When scheelite SrWO4 (I41/a) (start: r²SCAN) is calculated with G0W0 from r²SCAN, the least direct gap by G0W0 from r2SCAN is 7.05 eV and the excess of the least direct gap over the band gap by G0W0 from r2SCAN is 0.00 eV.

When Cu2InAlS4 (I-4) is calculated with the study of doping limits (r²SCAN, against HSE06's band edges), the n-type doping limit below the conduction-band bottom is 0.48 eV, the p-type doping limit above the valence-band top is -0.09 eV and the higher doping limit is 0.48 eV.

We ran DFT-r2SCAN on a neutral vacancy on the Ga sublattice (V(Ga)) in Tb3Ir3Ga8 (Immm) (remark: 4f moments left out) and found that its change of the net moment by a vacancy is 0.00 μB.

When CuHg2AlTe4 (Pmn2_1) is calculated with DFT-r2SCAN, the density is 6.69 g/cm³, the energy above competing phases is 9 meV/atom and the cohesive energy is 2.49 eV/atom.

When LaGaGe2O7 (P2_1/c) is calculated with DFT-r2SCAN, the magnetic moment is 0.00 μB/atom.

When Y3GaO6 (Cmc21) is calculated with DFT-HSE06, the calculated least direct gap is 5.60 eV, the density is 5.44 g/cm³ and the energy above competing phases is 6 meV/atom. As measured, Y3GaO6 (Cmc21) has a band gap of 5.49 eV (powder, UV-visible absorption).

We ran DFT-r2SCAN on a SrZr5O11(12-1) slab (P2_1/c) and found that its surface energy is 1.09 J/m2.

We ran DFT-r2SCAN on TiTcGa (I4mm) and found that its volume is 14.8 Å³/atom.

We ran r²SCAN+rVV10 on In3AsTe3 (Cm) and found that its density is 5.68 g/cm³, its energy above competing phases is 9 meV/atom and its cohesive energy is 3.04 eV/atom.

When Nb5Te4 (I4/m) is calculated with DFT-PBEsol, the magnetic moment is 0.00 μB/atom.

When LaIrSb (Pnma) is calculated with DFT-r2SCAN, the magnetic moment is 0.00 μB/atom.

We ran r²SCAN+rVV10 on a Sc3Sb(010) slab (Cmcm) and found that its work function is 2.82 eV.